[SevenNet-0 (machine-learned potential)] HfZr3S8 (Amm2): cell volume per atom = 20.7 Å3/atom
[CHGNet 0.3.0 (machine-learned potential)] WC-type TaN, -0.5% isotropic strain within the (0001) plane (remark: without LO-TO splitting): highest phonon wavenumber at q = 0 (without LO–TO splitting) = 535 cm-1
[DFT (PBEsol)] γ-Si3N4, -0.75% isotropic strain within the (001) plane: m_e* = 0.38 m0; vs measured: Si3N4 (amorphous): electron mass = 0.5 m_e (film, approximate value)
[DFT (PBE)] TeSeO6 (Pmma): density = 4.521 g cm⁻³, average nearest-neighbor distance = 1.838 Å, cell parameter a = 7.589 Å, b = 7.499 Å, cell length c = 3.905 Å, mean distance d_avg of the 5 nearest atoms from the Te site = 1.918 Å
[PET-OMAD-S (machine-learned potential)] K2Te3 (Pnma) (remark: doubtful): ΔE_f = -0.71 eV/atom
[DFT-LDA] Ti3CN2 (P-3m1), +1% isotropic strain within the (0001) plane: cell volume per atom = 9.5 Å3/atom
[PBE+D3(BJ)] MoTiS3Te (P3m1): cell volume per atom = 19.2 Å3/atom
[r2SCAN meta-GGA] SrSnTi2O6 (Fm-3m): theoretical electronic band gap = 1.77 eV
[MACE-MPA-0+D3(BJ) (machine-learned potential)] ordered Hf1.5Zr1.5SiO8 (C2): minimum optical phonon frequency ω_min at the Γ point (imaginary modes negative) = 81.44 cm-1
[DFT-LDA] ilmenite-type SnZnO3 (R-3): cell volume per atom = 11.2 Å3/atom
[SevenNet-0+D3(BJ) (machine-learned potential)] ordered Mg0.25Zn0.75O (P1), Cm chemical order, 42% hetero-pairs: energy per atom referenced to the Pm atomic arrangement = -0.238 meV atom⁻¹
[DFT (PBE)] AuInSeTe (P3m1), at 4 GPa: cell parameter a = 4.372 Å, cell length c = 7.056 Å, density = 7.370 g cm⁻³, average nearest-neighbor distance = 2.623 Å, minimum distance from Te to its nearest neighbors = 2.852 Å, d_max from Te to its first coordination shell = 2.902 Å
[HSE06 hybrid DFT] rock salt BaSe: theoretical direct band gap = 3.205 eV; vs measured: smallest direct gap = 3.66 eV (NaCl structure, 2 K, at X)
[DFT-LDA] L11 CuNi (remark: doubtful): magnetic moment per atom = 0.00 Bohr magnetons per atom
[MACE-MPA-0 (machine-learned potential)] NiAs-type TiTe: cell volume per atom = 21.5 Å3/atom; vs measured: volume = 20.34 Å³/atom (diffraction)
[PBE+U] FeCoSr2F9 (P21): maximum local spin moment = 4.410 μ_B